rhombohedral ordered In0.4Ga0.6Sb0.2As0.8 (R3m) | GGA-PBE | theoretical VBM–CBM gap 0.0 eV
tetragonal ordered CsGeCl1.5Br1.5 (P-4m2) | rSCAN | theoretical VBM–CBM gap 0.7 eV
monoclinic HfTi2TaSi8 (Pm), under an applied pressure of 4 GPa | r²SCAN | theoretical VBM–CBM gap 0.0 eV
Fe2PtNi9 (P4/mmm), +3% biaxial strain in the (100) plane | GGA-PBEsol | theoretical VBM–CBM gap 0.0 eV
Na2TiWO6 (R3), -1.5% uniaxial strain along [11-20] | GGA-PBE | theoretical VBM–CBM gap 2.1 eV
rhombohedral Na2FCl (R-3m) | HSE06@PBE | theoretical VBM–CBM gap 5.6 eV
MgZn3O4 (P3m1) | GW (G0W0@PBE) | theoretical VBM–CBM gap 2.6 eV [expt.: Mg0.25Zn0.75O (alloy, wurtzite, P63mc): band gap = 3.8 eV (film, 300 K, optical absorption)]
tetragonal AgCuAl2S4 (I-4) | HSE03 | theoretical VBM–CBM gap 2.8 eV
orthorhombic YHfC4 (Pmmm), biaxially strained by -1% in the (001) plane | revPBE | theoretical VBM–CBM gap 0.0 eV
hexagonal MoTe2, biaxially strained by -0.75% in the (0001) plane | GLLB-SC | theoretical VBM–CBM gap 1.1 eV [expt.: unstrained MoTe2 (2H, P63/mmc): band gap = 0.88 eV (300 K, infrared measurement at ambient conditions)]
trigonal CuBi2InSe5 (P3m1) | HSEsol (remark: doubtful: the step to a band edge, which was taken from another method's bands, may not hold here) | theoretical VBM–CBM gap 0.4 eV
monoclinic ordered In0.25Ga0.75P0.25As0.75 (Pm) | AM05 (remark: doubtful: the gap is so narrow that the bands may be crossed or inverted) | theoretical VBM–CBM gap 0.1 eV
monoclinic B2NAs (C2/m), at the lattice parameters of B2NP | DFT-LDA (remark: doubtful: the cells may differ in a second way, such as a distortion that only some of them made, so their differences needn't come from the stated change) | theoretical VBM–CBM gap 0.0 eV
trigonal ordered MoS1.25Se0.75 (P3m1), biaxially strained by +1% in the (0001) plane | HSE06@PBE | theoretical VBM–CBM gap 0.9 eV
NaLiTaNbO6 (R3), +1.2% uniaxial strain along [0001] | HSE06@PBE | theoretical VBM–CBM gap 6.2 eV
trigonal ordered AlSe0.625S0.375 (P3m1), at the lattice parameters of Ga8Se5S3 | PBE+D3 | theoretical VBM–CBM gap 1.0 eV
B1 CaO | MS2 | theoretical VBM–CBM gap 4.0 eV [expt.: band gap = 7.0 eV (NaCl type, approximate value)]
monoclinic ordered In0.5Ga0.25Al0.25As (Pm), +3% biaxial strain parallel to (100), zero out-of-plane strain | HSE | theoretical VBM–CBM gap 0.4 eV
orthorhombic K3RbSeTe4 (Imm2), biaxially strained by -0.5% in the (001) plane | GGA-PBE | theoretical VBM–CBM gap 0.9 eV
BVSi2 (R3m), at 2 GPa | GGA-PBEsol | theoretical VBM–CBM gap 0.0 eV
tetragonal NbCo2Ni (P4/mmm), at the lattice parameters of NbCo2Al | GGA-PBE | theoretical VBM–CBM gap 0.0 eV
cubic ordered Ba0.75Sr0.25Te (Pm-3m), -1% strain applied along the [110] axis | HSE06@PBE | theoretical VBM–CBM gap 2.1 eV
tetragonal ordered Hf0.25Zr0.75O2 (P-42m) | r²SCAN | theoretical VBM–CBM gap 4.7 eV
monoclinic HfWTi2O8 (Pm), ε = -4.5% along [100], all other strain components zero | GGA-PBEsol | theoretical VBM–CBM gap 0.0 eV
tetragonal RuCoNi (I4mm) | SCAN | theoretical VBM–CBM gap 0.0 eV
hexagonal GaB5N3P3 (P-6m2) | rev-vdW-DF2 | theoretical VBM–CBM gap 0.6 eV
monoclinic ordered W0.5Mo0.5O3 (P2_1/m), biaxially strained by +1% in the (001) plane | HSE06@PBE | theoretical VBM–CBM gap 1.8 eV
MoS2, ultrathin sheet, biaxially strained in plane by -1.6% | GLLB-SC | theoretical VBM–CBM gap 2.7 eV
rhombohedral AsI3 (R-3), +0.8% strain applied along the [1-100] axis | r²SCAN+D3(BJ) | theoretical VBM–CBM gap 2.4 eV [expt.: unstrained AsI3 (R-3): band gap = 2.54 eV (single crystal, linear extrapolation to 0 K)]
monoclinic ordered W0.5Mo0.5S1.75Se0.25 (Cm) | rev-vdW-DF2 | theoretical VBM–CBM gap 0.9 eV
CuAl2-type CrSb2 (I4/mcm), spins ferromagnetic | MS2 | theoretical VBM–CBM gap 0.0 eV [expt.: CrSb2 (marcasite, Pnnm): band gap = 0.07 eV]
alpha-ThSi2-type SrSi2, biaxially strained by -1.5% in the (110) plane | GGA-PBE | theoretical VBM–CBM gap 0.0 eV [expt.: unstrained SrSi2 (P4132): band gap = 0.04 eV (infrared optical conductivity)]